Computed values

According to PET-OMAD-S (machine-learned potential), AlB2-type VB<sub>2</sub> (space group P6/mmm) has a Hill shear modulus of 234.1 GPa, a modulus of elasticity (Hill average) of 550.4 GPa, a single-crystal elastic constant C11 of 648.9 GPa, a single-crystal elastic constant C12 of 128.0 GPa, a single-crystal elastic constant C13 of 139.2 GPa and a single-crystal elastic constant C33 of 461.9 GPa. When VB2 (P6/mmm) is measured, the Young's modulus is 510 GPa.

At the PET-OMAD-S (machine-learned potential) level, matlockite-type BaFCl (at p = 3 GPa) shows a Hill shear modulus of 22.08 GPa, a modulus of elasticity (Hill average) of 59.02 GPa, a single-crystal elastic constant C11 of 89.09 GPa, a single-crystal elastic constant C12 of 40.83 GPa, a single-crystal elastic constant C13 of 49.69 GPa and a single-crystal elastic constant C33 of 83.72 GPa. In the lab, BaFCl (P4/nmm) at ambient pressure shows a C11 of 71.9 GPa (sound velocities), a C12 of 28.2 GPa (sound velocities), a C13 of 31.9 GPa (sound velocities) and a C33 of 65.6 GPa (sound velocities).

According to PET-OMAD-S (machine-learned potential), As1 O8 P1 Y2 (space group I-4m2) has a Hill shear modulus of 58.67 GPa, a modulus of elasticity (Hill average) of 153.7 GPa, a highest phonon frequency at q = 0 for the cell used in the calculation of 998.7 cm⁻¹, an enthalpy of mixing ΔH<sub>mix</sub> from the I41/amd end members YPO<sub>4</sub> and YAsO<sub>4</sub> of 7.974 meV/atom, a Hill-averaged Poisson ratio of 0.310 and a longitudinal sound speed in the polycrystalline material of 6.858 km/s.

At the PET-OMAD-S (machine-learned potential) level, defect chalcopyrite HgGa<sub>2</sub>Te<sub>4</sub> shows a Hill shear modulus of 17.19 GPa, a modulus of elasticity (Hill average) of 43.08 GPa, a single-crystal elastic constant C11 of 41.36 GPa, a single-crystal elastic constant C12 of 18.40 GPa, a single-crystal elastic constant C13 of 24.21 GPa and a single-crystal elastic constant C33 of 48.35 GPa.